{"compound": "Nb₃MnO₆", "space_group": "No. 182", "method": "r²SCAN", "volume [Å³/atom]": 12, "experiment": "Nb3MnO6 (Immm): volume 11.77 Å³/atom (298 K, diffraction)"}
{"compound": "Mo₇Bi₈Se₁₄S₁₂", "space_group": "No. 146", "method": "r²SCAN+rVV10", "magnetization M [μB/atom]": 0.0}
{"compound": "Li6InN3", "space_group": "C2/m", "method": "r²SCAN", "formation energy per atom [eV atom⁻¹]": -0.4}
{"compound": "Zr₁₀Hf₂YC₈O₈", "space_group": "No. 12", "method": "r²SCAN", "crystallographic density D_x [g cm⁻³]": 6.51, "E_hull (compound itself excluded from the hull) [meV/atom]": 103, "density of states at the Fermi level [per eV per atom]": 0.12}